DFT results

Cs2SiTe4 (C2/m) by r²SCAN+rVV10 -> mean atomic volume 43.0 Å³ per atom
HoScB4 (Immm) by r²SCAN (remark: 4f moments left out) -> magnetization M 0.00 μB/atom
KLaZr2O6 (Cm) by r²SCAN -> mean atomic volume 13.9 Å³ per atom
orthorhombic Ca2Pd2Zn (Immm) by PBEsol -> resistivity ρ at 300 K 8.3 μΩ-cm
ReO3-type CaZrF6 by r²SCAN, of the electrons alone, at long wavelengths -> birefringence δ 0.000, refractive index n 1.379
GeH2·NH3·H2O (P21) by r²SCAN+rVV10 -> mean atomic volume 9.6 Å³ per atom
orthorhombic Sb2O2(SO4) (P21212) by HSE06 -> computed lowest direct bandgap 5.37 eV
SmCo2N2 (I4/mmm) by PBEsol -> mean atomic volume 10.8 Å³ per atom
KCaI2Br (Cmcm) by r²SCAN+rVV10 -> mean atomic volume 36.6 Å³ per atom
orthorhombic La2NICl2 (Ima2), temperature: 300 by Boltzmann equation in PET-MAD, on a structure that the potential relaxed and DFT didn't -> off-diagonal share of the lattice thermal conductivity at 300 K in an MLIP-based BTE calculation 21 %, τ_4ph⁻¹/τ_tot⁻¹ for heat-carrying phonons at T = 300 K (machine-learned potential, Boltzmann equation) 13 %, Λ_50 at 300 K (phonon BTE, MLIP) 2.6 nm
trigonal BaPb2Cl6 (P31m) by vdW-DF-cx -> mean atomic volume 27.3 Å³ per atom
ZrOsSb (F-43m) by r²SCAN -> magnetization M 0.00 μB/atom
orthorhombic YFe2SiC (Cmcm) by r²SCAN -> max. atomic moment 1.85 μB, magnetization 0.00 T, magnitude of the spin polarisation P at the Fermi energy 0.0 %, lowest energy among non-FM spin configurations, referenced to FM -119 meV per magnetic atom
tetragonal BaPdGe3 (I4mm) by r²SCAN -> heat of formation -0.58 eV/atom
tetragonal CoIrBeB2 (P4/nmm) by LDA -> TD-DFT optical penetration depth δ_p at λ = 30.4 nm 20.8 nm, TD-DFT optical penetration depth δ_p at λ = 58.4 nm 5.8 nm, reflectivity at 30.4 nm (TDDFT) 1.65 %, reflectivity at 58.4 nm (TDDFT) 33.0 %
orthorhombic TeSeO4 (Ima2) by r²SCAN+rVV10 -> mean atomic volume 15.2 Å³ per atom [measured: TeSeO4 (P1): volume = 15.14 Å³/atom (diffraction)]
LBO (LiB3O5) (Pna21) by r²SCAN, quasi-harmonic to first order -> α_V/3 at 300 K (r2SCAN) 7.6 ppm/K, mean linear CTE (300–1000 K, r2SCAN) 10.0 ppm/K, r2SCAN-calculated mean Grüneisen constant at 300 K 0.78, thermal pressure coefficient αK_T at 300 K calculated with r²SCAN 1.87 MPa/K [measured: linear thermal expansion coefficient = -71 10⁻⁶/K (minimum principal value, strongly anisotropic)]
Ti2O3 (P-4m2) by r²SCAN+rVV10 -> heat of formation -3.21 eV/atom [measured: Ti2O3 (β, R-3c): formation enthalpy = -1520.9 kJ/mol, or -3.1526 eV/atom (298 K)]
orthorhombic AgBiSbAs5P8 (Pnma) by r²SCAN -> mean atomic volume 24.4 Å³ per atom
cubic MgPdP (F-43m) by a learned potential, on a structure that the potential relaxed and DFT didn't -> volume after relaxation with a machine-learning interatomic potential instead of DFT 16.67 Å³ per atom, MLIP formation energy (MLIP-relaxed structure, no DFT relaxation) -0.541 eV/atom, MLIP energy above competing phases (MLIP-relaxed structure, no DFT relaxation) 169 meV/atom
orthorhombic KCu2NbS4 (Ama2) by HSE06 -> computed lowest direct bandgap 2.73 eV
B19 TiPt (Pmma) by r²SCAN -> volumetric mass density 13.04 g/cm³, E_hull (compound itself excluded from the hull) 6 meV/atom, DOS at the Fermi level 0.75 per eV per atom
tetragonal WSCl4 (I4) by r²SCAN+D4 -> computed E_gap 2.16 eV
cubic Zn3NbN4 (P-43m) by r²SCAN -> magnetization M 0.12 μB/atom